The (11-20) surface of TaWN2 [P-6m2] (5.8 Å film) was studied in PBE, where its calculated bandgap energy equals 0.00 eV.
Within PBE+D3, a two-dimensional structure of rhombohedral cadmium dichloride [R-3m] (2-layer stack) is found to have a calculated bandgap energy of 3.74 eV. Measurements on bulk CdCl2 (R-3m) find a band gap of 6.4 eV (single crystal, near-normal-incidence reflectance).
Within PBE, a two-dimensional structure of monoclinic ZrTiSn2Se8 [P2/m] (layer number N = 1) is found to have a calculated bandgap energy of 0.00 eV.
monoclinic ordered In0.5Ga0.5P [Cm] was studied in PW91, where its calculated bandgap energy equals 0.76 eV. Measurements on In0.5Ga0.5P (alloy, F-43m) find a band gap of 1.9 eV (295 K).
the trigonal CdHgSeTe(11-20) surface [P3m1] (4.5 Å thick film) was studied in r²SCAN, where its calculated bandgap energy equals 2.10 eV.
Within HSE06, B2 caesium chloride is found to have a calculated bandgap energy of 6.54 eV. Experimentally, it has a band gap of 8.0 eV.
The (010) surface of Ga3AsN2 [Cmc21] (8.9 Å film) was studied in HSE03, where its calculated bandgap energy equals 1.91 eV.
Co2AlFe [P4/mmm] was studied in PBE, where its calculated bandgap energy equals 0.00 eV.